Simulation summary

ZrWSi in Pnma, (001) surface, 8.2 Å film; r²SCAN; surface energy 2.63 J/m2
NaYPO4F in C2/m; HSE; calculated max. energy gap near E_F 7.487 eV; calculated HOMO-LUMO energy gap ΔE_HL 7.487 eV
body-centered cubic strontium, (111) surface, 8.1 Å thick layer; PBEsol+D3(BJ); density of states N(E) averaged over approximately E_F ± 0.2 eV 1.679 states/eV per atom
α-iron disilicide, rhenium at the silicon position, on 1 of 16 sublattice sites; LDA; density of states N(E) averaged over approximately E_F ± 0.4 eV 0.503 states/eV per atom
Sb₄Te₃ in R3̄m, #166; r²SCAN; volume per atom 33.3 A^3/atom
Au2CuIn in I4/mmm; GGA-PBEsol (remark: without LO-TO splitting); highest-frequency Γ mode without LO–TO splitting 163 1/cm
Mg₂AgGaS₄ in I4̄2m, #121, (100) surface, 11.4 Å thick layer; GGA-PBEsol; electron affinity 4.77 eV
LaIr4Se8 in R-3m; r²SCAN; density of states N(E) averaged over approximately E_F ± 0.4 eV 0.438 states/eV per atom
Heusler MnCo₂Sn, arsenic at the manganese position, on 1 of 8 sublattice sites; r²SCAN; density of states N(E) averaged over approximately E_F ± 0.4 eV 0.459 states/eV per atom; spin polarization near E_F 3.47 %; net spin magnetic moment per cell 39.43 Bohr magnetons; largest single-site spin moment (m_max) 3.554 Bohr magnetons
Pt₂Cu, (0001)-cut slab, approx. thickness 13 Å, Pd instead of the outermost Pt; HSE12s; calculated bandgap 0.00 eV
YCoSb₂ in P4/nmm, #129; MACE-MPA-0 (machine-learned potential); G_VRH 41.04 GPa; Young's modulus (Voigt–Reuss–Hill average) 104.6 GPa; elastic stiffness constant C11 137.7 GPa; elastic stiffness constant C12 60.23 GPa; elastic stiffness constant C13 48.03 GPa; elastic stiffness constant C33 114.0 GPa
La₂Cu₂GeSn in P6̄m2, #187, (112̄0) surface, 4.4 Å thick layer; LDA (remark: doubtful: it includes the strain energy of another functional's geometry); surface energy 1.23 J/m2
As2Se3 in P-3m1, sheet, 2 layers; LDA; VBM depth below vacuum 5.34 eV
V₅Al₄ in I4/mmm, #139, (110) surface, 18.4 Å thick layer; GGA-PBEsol; surface energy 1.87 J/m2
CsRbAuP in Ama2, #40, neutral native cesium interstitial, calculated in a cell of 32 atoms; HSE; calculated max. energy gap near E_F 1.525 eV; calculated HOMO-LUMO energy gap ΔE_HL 0.000 eV
BaWO4 in C2/c, S substituting for O, 1 in 16; mBEEF (remark: doubtful: it includes the strain energy of another functional's geometry); ΔE_sub 3.20 eV
Pt₈Ag in P3̄1m, #162; r²SCAN; density of states N(E) averaged over approximately E_F ± 0.2 eV 1.373 states/eV per atom
NbW₃Mo₆ in P2₁/m, #11; HSE12s; calculated bandgap 0.00 eV
Cs₂RhF₄Cl₂ in I4/mmm, #139; r²SCAN; net spin moment 0.11 μB per atom
CoCu in R-3m, (11-20) surface, 7.4 Å film; GGA-PBEsol; surface energy 2.42 J/m2
Ta₂NbB₆ in P3̄1m, #162, neutral tantalum vacancy, relative to the pure elements, supercell of 27 atoms; TPSS (remark: doubtful: it includes the strain energy of another functional's geometry); defect formation energy 1.27 eV
Ti₅Ru₆As in Immm, #71, (001) surface, 12.9 Å thick layer; r²SCAN; mean nearest-neighbour distance 2.573 angstrom; z_max − z_min of the slab's atomic positions 11.00 angstrom; smallest interatomic separation 2.465 angstrom
LaNi₄In₆ in I4̄2m, #121, (001) surface, 14.2 Å thick layer; HSE (remark: doubtful: it includes the strain energy of another functional's geometry); surface energy 1.37 J/m2
Cr₅Al in P4/mmm, #123; GGA-PBEsol (remark: doubtful); lowest ω_opt(Γ) (< 0 if imaginary) 143.3 1/cm
ZnAl in P4/mmm, #123, (110) surface, 9.9 Å thick layer; HSE (remark: doubtful: it includes the strain energy of another functional's geometry); surface energy 0.96 J/m2
Pb₂HgSnTeSe₃ in Pm, #6; GGA-PBEsol (remark: doubtful: the cell and its end members may not have kept one structure); mixing energy relative to Pb₂HgSnTe₄ and Pb₂HgSnSe₄ in the P2/m structure 0.680 meV/atom
ordered MoSi₀.₅Ge₁.₅ in Cm, #8; HSE12s; density of states N(E) averaged over approximately E_F ± 0.4 eV 0.091 states/eV per atom
Ti6CN2 in P42/mnm, As substituting for N, 1 in 8; vdW-DF2; density of states N(E) averaged over approximately E_F ± 0.4 eV 0.613 states/eV per atom
RbCrSe₂ in R3m, #160, neutral interstitial copper, relative to the pure elements, supercell of 28 atoms; LDA (remark: doubtful: it includes the strain energy of another functional's geometry); defect formation energy 1.45 eV
rubidium ozonide in P2₁/c, #14; GGA-PBEsol; a-axis length 6.579 angstrom; lattice constant b 5.656 angstrom; c-axis lattice parameter 8.866 angstrom; density 3.200 g cm⁻³; mean nearest-neighbour distance 1.738 angstrom; conventional unit-cell parameter β 122.9 °; vs experimental value: a = 6.452, b = 6.022, c = 8.763 Å (single crystal, 253 K, single-crystal X-ray diffraction, on the paper's own axes)
Y₃GaN in Pm3̄m, #221, neutral gallium vacancy, relative to the pure elements, supercell of 40 atoms; GGA-PBEsol; defect formation energy 4.30 eV
Mg₃Hf₂TiN₆, (100)-cut slab, thickness: approx. 13 Å, indexing: ordered cell, substitution: Zn for outermost Mg; HSE; calculated min. direct gap 2.094 eV